- Co2Al5 [#194], +2.4% biaxial strain parallel to (0001): MEAM (force field) volume 14.5 Å³ per atom; vs experiment: unstrained Co2Al5 (P63/mmc): volume = 13.67 Å³/atom (diffraction)
- Li6SiWTe8 [P-42m]: hybrid DFT (HSE06) (remark: doubtful: the gap is so narrow that the bands may be crossed or inverted) calculated smallest direct gap 0.400 eV
- W2S3Se [P3m1], +2.4% biaxial strain in the (0001) plane: PBE0@PBE calculated band gap 1.66 eV
- Cu [Fm-3m]: DFT-PBE density of states within about 0.2 eV of the Fermi level 0.306 states/eV per atom, mean Fermi velocity 10.86 10⁵ m/s, shear modulus (Hill average) 49.43 GPa, Young's modulus (Hill average) 132.4 GPa, elastic constant C11 171.9 GPa, elastic constant C12 120.8 GPa; vs experiment: shear modulus = 45 GPa (approximate), Young's modulus = 124 GPa (wire), C11 = 170 GPa (fcc), C12 = 122 GPa
- Ga4PAs3 [#8]: PW91 formation energy -0.38 eV per atom
- LiBr, sheet: DFT-PBEsol (remark: doubtful) lattice constant a 4.278 Å
- HfMn6Si6 [P6/mmm]: DFT-PBE formation energy -0.47 eV per atom
- WSeTe [#187]: GLLB-SC electron effective mass 0.45 electron masses
- CsLiCrO4 [#216]: AM05 (remark: doubtful) hole mass (harmonic mean over directions) 2.859 m_e
- YGa3 [#221], using the YAl3 cell parameters: DFT (r2SCAN) bulk modulus 74 GPa
- TaWCN [#8], uniaxial strain ε = +4.5% along [010]: LAK density of states at the Fermi level 0.075 states/eV per atom
- Mn2SSe [#187], uniaxial strain ε = -1% along [1-100]: DFT-PBEsol volume 15.7 Å³ per atom